[the RPA on formation and cohesion (on r2SCAN's orbitals)] rhombohedral Mg₂InSbO₆ [R3] (remark: from fcc In): RPA-calculated E_form = -2.29 eV atom⁻¹
[the RPA on formation and cohesion (on r2SCAN's orbitals)] hexagonal Hf₂ZnC [P6₃/mmc]: RPA-calculated E_form = -0.567 eV atom⁻¹, RPA cohesive energy = 5.79 eV atom⁻¹
[the RPA on formation and cohesion (on r2SCAN's orbitals)] tetragonal HgBeTe₂ [I4̄2d]: RPA-calculated E_form = -0.35 eV atom⁻¹, RPA cohesive energy = 2.35 eV atom⁻¹
[the RPA on formation and cohesion (on r2SCAN's orbitals)] orthorhombic V₃Zn [Cmmm]: RPA-calculated E_form = 0.00 eV atom⁻¹
[the RPA on formation and cohesion (on r2SCAN's orbitals)] zuktamrurite (iron diphosphide): RPA-calculated E_form = -0.50 eV atom⁻¹, RPA cohesive energy = 4.14 eV atom⁻¹ [measured: formation enthalpy -46 kcal/mol (298 K)]
[the RPA on formation and cohesion (on r2SCAN's orbitals)] tetragonal CaLaPt [P4/mmm]: RPA-calculated E_form = -0.701 eV atom⁻¹
[the RPA on formation and cohesion (on r2SCAN's orbitals)] modified spinel dimagnesium silicate: RPA-calculated E_form = -3.12 eV atom⁻¹, RPA cohesive energy = 5.55 eV atom⁻¹ [measured: formation enthalpy -2142 kJ/mol (β, 298 K)]
[the RPA on formation and cohesion (on r2SCAN's orbitals)] monoclinic Ba₈As₅H [C2] (remark: from grey As): RPA-calculated E_form = -1.21 eV atom⁻¹
[the RPA on formation and cohesion (on r2SCAN's orbitals)] scheelite-type yttrium vanadate: RPA-calculated E_form = -3.15 eV atom⁻¹
[the RPA on formation and cohesion (on r2SCAN's orbitals)] trigonal CaBePH [P3m1]: RPA-calculated E_form = -0.87 eV atom⁻¹, RPA cohesive energy = 3.48 eV atom⁻¹
[the RPA on formation and cohesion (on r2SCAN's orbitals)] orthorhombic Sc₃SbTe₃ [Pmmm]: RPA-calculated E_form = -1.26 eV atom⁻¹, RPA cohesive energy = 4.28 eV atom⁻¹
[the RPA on formation and cohesion (on r2SCAN's orbitals)] hexagonal LaHgGa [P6₃mc]: RPA-calculated E_form = -0.632 eV atom⁻¹
[the RPA on formation and cohesion (on r2SCAN's orbitals)] spinel MnRh₂O₄ (remark: from α-Mn and O2 molecules): RPA-calculated E_form = -1.222 eV atom⁻¹
[the RPA on formation and cohesion (on r2SCAN's orbitals)] CaZnOS [P63mc]: RPA-calculated E_form = -2.12 eV atom⁻¹, RPA cohesive energy = 4.08 eV atom⁻¹
[the RPA on formation and cohesion (on r2SCAN's orbitals)] trigonal Y₃Zr₂N₄ [P3̄m1] (remark: from hcp Zr): RPA-calculated E_form = -1.63 eV atom⁻¹
[the RPA on formation and cohesion (on r2SCAN's orbitals)] monoclinic Ba₃Ca₂Si₂N₆ [C2/c]: RPA-calculated E_form = -1.14 eV atom⁻¹, RPA cohesive energy = 4.68 eV atom⁻¹
[the RPA on formation and cohesion (on r2SCAN's orbitals)] hexagonal Sr₂Sn₃O₈ [P6₃mc] (remark: from white Sn): RPA-calculated E_form = -2.288 eV atom⁻¹
[the RPA on formation and cohesion (on r2SCAN's orbitals)] tetragonal ScCo₄Ge₆ [I4̄2m] (remark: from ferromagnetic hcp Co): RPA-calculated E_form = -0.28 eV atom⁻¹
[the RPA on formation and cohesion (on r2SCAN's orbitals)] pyrochlore scandium digermanate: RPA-calculated E_form = -2.82 eV atom⁻¹, RPA cohesive energy = 5.80 eV atom⁻¹
[the RPA on formation and cohesion (on r2SCAN's orbitals)] double perovskite barium magnesium tungstate: RPA-calculated E_form = -3.00 eV atom⁻¹, RPA cohesive energy = 5.81 eV atom⁻¹
[the RPA on formation and cohesion (on r2SCAN's orbitals)] monoclinic HfZrSeS₅ [Pm] (remark: from hcp Zr): RPA-calculated E_form = -1.35 eV atom⁻¹
[the RPA on formation and cohesion (on r2SCAN's orbitals)] antifluorite Mg2Ge [Fm-3m]: RPA-calculated E_form = -0.38 eV atom⁻¹, RPA cohesive energy = 2.58 eV atom⁻¹ [measured: formation enthalpy -115 kJ/mol (298 K, derived from thermodynamic data)]
[the RPA on formation and cohesion (on r2SCAN's orbitals)] tetragonal MgZrN₂ [I4₁/amd] (remark: from hcp Zr): RPA-calculated E_form = -1.53 eV atom⁻¹
[the RPA on formation and cohesion (on r2SCAN's orbitals)] trigonal Mg₂Au₃Ga [P3̄m1]: RPA-calculated E_form = -0.43 eV atom⁻¹, RPA cohesive energy = 2.99 eV atom⁻¹
[the RPA on formation and cohesion (on r2SCAN's orbitals)] rhombohedral Ba₄SrO₅ [R3̄m]: RPA-calculated E_form = -2.83 eV atom⁻¹, RPA cohesive energy = 4.93 eV atom⁻¹
[the RPA on formation and cohesion (on r2SCAN's orbitals)] half-Heusler LiMgSb: RPA-calculated E_form = -0.501 eV atom⁻¹, RPA cohesive energy = 2.35 eV atom⁻¹
[the RPA on formation and cohesion (on r2SCAN's orbitals)] Zr3Zn [Pm-3m] (remark: from hcp Zr): RPA-calculated E_form = -0.10 eV atom⁻¹
[the RPA on formation and cohesion (on r2SCAN's orbitals)] monoclinic NaSbI₄ [P2/c]: RPA-calculated E_form = -0.69 eV atom⁻¹, RPA cohesive energy = 2.10 eV atom⁻¹
[the RPA on formation and cohesion (on r2SCAN's orbitals)] hexagonal LiSiB [P6₃mc]: RPA-calculated E_form = -0.11 eV atom⁻¹, RPA cohesive energy = 3.94 eV atom⁻¹
[the RPA on formation and cohesion (on r2SCAN's orbitals)] orthorhombic potassium methanoate [Cmcm]: RPA-calculated E_form = -1.39 eV atom⁻¹ [measured: formation enthalpy -679.7 kJ/mol, or -1.409 eV/atom (298.15 K, critically evaluated thermochemical data)]
[the RPA on formation and cohesion (on r2SCAN's orbitals)] BaSn3S4 [Pm] (remark: from white Sn): RPA-calculated E_form = -0.99 eV atom⁻¹
[the RPA on formation and cohesion (on r2SCAN's orbitals)] cubic ZrTiW₄ [F4̄3m] (remark: from hcp Zr and hcp Ti): RPA-calculated E_form = 0.00 eV atom⁻¹